Simulation summary

SOGGA11 run on CaPdGa₂Ge (I4mm, tetragonal) (remark: without LO-TO splitting) finished: highest optical phonon frequency at Γ = 208 cm⁻¹
PET-OMat-S (machine-learned potential) run on CsCl-type TiCo (remark: without LO-TO splitting) finished: highest optical phonon frequency at Γ = 218 cm⁻¹
r2SCAN+D3(BJ) run on ceria (CeO2) (Fm-3m), +1.5% shear strain between [001] and [110] (remark: without LO-TO splitting) finished: highest optical phonon frequency at Γ = 441 cm⁻¹; vs experimental value: unstrained CeO2 (cubic fluorite, Fm-3m): highest zone-centre phonon 464 cm⁻¹ (ceramic, 300 K, Raman scattering)
hybrid DFT (HSE06) run on Ag3Sb (Pmmn) (remark: without LO-TO splitting) finished: highest optical phonon frequency at Γ = 133 cm⁻¹
DFT (PBEsol) run on MgPtZn (Pm, monoclinic) (remark: without LO-TO splitting) finished: highest optical phonon frequency at Γ = 316 cm⁻¹
DFT (PBEsol) run on Ta₃W₂Co (P4/mmm, tetragonal) (remark: without LO-TO splitting) finished: highest optical phonon frequency at Γ = 216 cm⁻¹
PET-OMat-S (machine-learned potential) run on CsI₂ (C2/m, monoclinic) (remark: without LO-TO splitting) finished: highest optical phonon frequency at Γ = 155 cm⁻¹
HISS run on Al2P (P-3m1) (remark: without LO-TO splitting) finished: highest optical phonon frequency at Γ = 396 cm⁻¹
r2SCAN+D3(BJ) run on sulphur (P3₂21, trigonal) (remark: without LO-TO splitting) finished: highest optical phonon frequency at Γ = 507 cm⁻¹; vs experimental value: S (orthorhombic S8, Fddd): highest zone-centre phonon 470 cm⁻¹ (powder, Raman)
DFT (r2SCAN) run on Hf₂Mo (Cmcm, orthorhombic), at the lattice parameters of Ta₂Mo (remark: without LO-TO splitting) finished: highest optical phonon frequency at Γ = 197 cm⁻¹
DFT (PBEsol) run on ZrPdGeSi (Pmn2₁, orthorhombic) (remark: without LO-TO splitting) finished: highest optical phonon frequency at Γ = 317 cm⁻¹
hybrid DFT (HSE06) run on Sc₆As₂PSe₃ (C2/m, monoclinic) (remark: without LO-TO splitting) finished: highest optical phonon frequency at Γ = 318 cm⁻¹
hybrid DFT (HSE06) run on LiMoOsAl (F4̄3m, cubic), (001)-plane biaxial strain: +2.4% (remark: without LO-TO splitting) finished: highest optical phonon frequency at Γ = 478 cm⁻¹
r2SCAN+D3(BJ) run on RbNaMgO₂ (C2/c, monoclinic), (001)-plane biaxial strain: +3% (remark: without LO-TO splitting) finished: highest optical phonon frequency at Γ = 555 cm⁻¹
DFT (PBEsol) run on RbNaTe (P4/nmm, tetragonal) (remark: without LO-TO splitting) finished: highest optical phonon frequency at Γ = 177 cm⁻¹
BLYP run on cubic caesium cadmium chloride, (001)-plane biaxial strain: +1.5% (remark: without LO-TO splitting) finished: highest optical phonon frequency at Γ = 201 cm⁻¹
DFT-LDA run on 3R-molybdenum diselenide, +1.5% strain along the [11̄00] axis, no transverse cell relaxation (remark: without LO-TO splitting) finished: highest optical phonon frequency at Γ = 345 cm⁻¹; vs experimental value: MoSe2 (2H, P63/mmc): highest zone-centre phonon 353 cm⁻¹ (few layers, film, 2 layers, 300 K, confocal Raman)
DFT (r2SCAN) run on ZnGa₂GeN₄ (Pm, monoclinic), at the lattice parameters of ZnAl₂GeN₄ (remark: without LO-TO splitting) finished: highest optical phonon frequency at Γ = 823 cm⁻¹
PET-OMat-S (machine-learned potential) run on NbPt₂Ni (I4̄m2, tetragonal) (remark: without LO-TO splitting) finished: highest optical phonon frequency at Γ = 182 cm⁻¹
PET-OMat-S (machine-learned potential) run on MgZn₂Al₃ (Cmmm, orthorhombic) (remark: without LO-TO splitting) finished: highest optical phonon frequency at Γ = 291 cm⁻¹
DFT (r2SCAN) run on CdPb₃TeSSe₂ (Amm2, orthorhombic) (remark: without LO-TO splitting) finished: highest optical phonon frequency at Γ = 159 cm⁻¹
DFT (r2SCAN) run on Pd₉InSb₂ (P3̄m1, trigonal) (remark: without LO-TO splitting) finished: highest optical phonon frequency at Γ = 196 cm⁻¹
EAM (force field) run on TaMoCo₆ (P4/mmm, tetragonal) (remark: without LO-TO splitting) finished: highest optical phonon frequency at Γ = 290 cm⁻¹
BEEF-vdW run on Nb₂MoZn (P4/mmm, tetragonal), -1.5% [110] uniaxial strain (remark: without LO-TO splitting) finished: highest optical phonon frequency at Γ = 246 cm⁻¹